At the AM05 level, CsYCdN2 (space group P-4m2) shows a volume of 24.3 Å³/atom. According to GGA-PBEsol, Fe2PtNi9 (space group Cmmm) (-1.6% uniaxial strain along [100]) has a net magnetic moment of 0.93 μB/atom. At the revPBE level, FeNiCdZn (space group Pmm2, no. 25) (+1.2% (001) biaxial strain) shows a density of states within about 0.2 eV of the Fermi level of 0.638 states/eV per atom, a mean Fermi velocity of 3.344 10⁵ m/s, a spin polarisation near the Fermi level of -51.01 % and a largest spin moment on one atom of 2.762 μB. At the r²SCAN level, WS (space group P-6m2, no. 187) shows a density of 12.43 g/cm³, a mean distance to the nearest neighbour of 2.477 Å, a lattice constant a of 3.142 Å, a lattice constant c of 3.374 Å and a mean distance from the W site to its 6 nearest neighbours of 2.477 Å. According to GGA-PBE, SrCaNbTiO6 (space group F-43m, no. 216) has a density of 4.812 g/cm³, a mean distance to the nearest neighbour of 2.148 Å and a lattice constant a of 7.953 Å. At the LDA level, a nanosheet of SnGeBi4Te8 (-1% in-plane uniaxial strain perpendicular to the shortest lattice vector) (remark: doubtful: the k-points may have missed a band edge, or a crossing of bands) shows an ionization energy of 5.28 eV. According to GGA-PBEsol, TiSiO4 (space group C2, no. 5) (at a pressure of 4 GPa) has a lattice constant a of 4.758 Å, a lattice constant b of 9.180 Å, a lattice constant c of 8.084 Å, a density of 2.636 g/cm³, a mean distance to the nearest neighbour of 1.663 Å and a mean distance from the Ti site to its 4 nearest neighbours of 1.798 Å. As measured, AgI (F-43m) has a band gap of 2.8 eV (zincblende). According to PBE+SOC, zincblende AgI (initially I-4m2) has a calculated band gap of 1.33 eV. Measurements on unstrained TbAs (Fm-3m) find a volume of 24.73 Å³/atom (diffraction). At the GGA-PBEsol level, TbAs (space group Fm-3m) (+0.5% uniaxial strain along [110]) shows a volume of 23.9 Å³/atom. At the optB88-vdW level, Ti2Nb3CN4 (space group Immm, no. 71) (+2.4% biaxial (010) strain at constant perpendicular cell length) shows a density of states within about 0.2 eV of the Fermi level of 0.440 states/eV per atom. At the PET-MAD-S 1.6 (machine-learned potential) level, WC-type NbN (+3% [1-100] uniaxial strain) shows an energy relative to the unstrained cell of 12.86 meV/atom and a uniaxial stress, positive in tension of 12.56 GPa. At the r²SCAN level, HfSnGe4Si2O16 (space group Cm, no. 8) (-3% (100) biaxial strain) shows a longest distance from Ge to its first shell of neighbours of 1.937 Å and a strain normal to the (100) plane of 2.326 %. At the SevenNet-0 (machine-learned potential) level, Y2Al3BN6 (space group Cm, no. 8) shows a volume of 11.8 Å³/atom. At the GLLB-SC level, In3GaP4 (space group P-43m, no. 215) shows a mean electron effective mass of 0.10 m_e. At the GGA-PBE level, Mg2B (space group P42/mnm, no. 136) shows a density of states within about 0.2 eV of the Fermi level of 0.359 states/eV per atom. At the MACE-MPA-0 (machine-learned potential) level, AlInGa2O6 (space group R3, no. 146) shows a shear modulus (Hill average) of 82.63 GPa, a Young's modulus (Hill average) of 215.9 GPa, an elastic constant C11 of 332.0 GPa, an elastic constant C12 of 152.4 GPa, an elastic constant C13 of 108.4 GPa and an elastic constant C33 of 285.4 GPa.